Calculated properties

Cu6CdFe2Sn3S12 in I-4 was studied in HSE06, where its calculated band gap equals 1.3 eV.

In the lab, Fe2Ge2La (I4/mmm) shows a band gap of 0 eV (a metal, no gap). Fe$_{2}$Ge$_{2}$La in #139 was studied in r²SCAN, where its calculated band gap equals 0.0 eV.

Al$_{3}$CuP$_{2}$Se$_{2}$ in #115 was studied in DD-RSH-CAM with spin-orbit coupling, where its calculated band gap equals 2.4 eV.

Within r²SCAN, tetragonal Mn₆Ru₂H in I4/mmm is found to have a calculated band gap of 0.0 eV.

Within HSE06, CoF$_{6}$Pt in #148 is found to have a calculated band gap of 3.2 eV.

RhCu4 in I4/m was studied in r²SCAN, where its calculated band gap equals 0.0 eV.

Within HSE06, BaMg$_{2}$O$_{3}$ in #36 is found to have a calculated band gap of 5.1 eV.

hexagonal gadolinium hydroxide was studied in HSE06, where its calculated band gap equals 5.5 eV.

Within r²SCAN+rVV10, BiRhSr in #62 is found to have a calculated band gap of 0.0 eV.

Within DD-r²SCANH with spin-orbit coupling, Ag$_{2}$O$_{3}$ (silver(III) oxide) in #43 is found to have a calculated band gap of 1.3 eV.

Within HSE06, Zr3TiO8 in Fmm2 (no spin) is found to have a calculated band gap of 5.2 eV.

When SrAl4O7 (C2/c) is measured, the optical gap is 5.11 eV (powder, doped with 15% Dy3+, combustion synthesis, UV absorption). Within HSE06, SrAl$_{4}$O$_{7}$ (strontium dialuminate) in #62 is found to have a calculated band gap of 5.8 eV.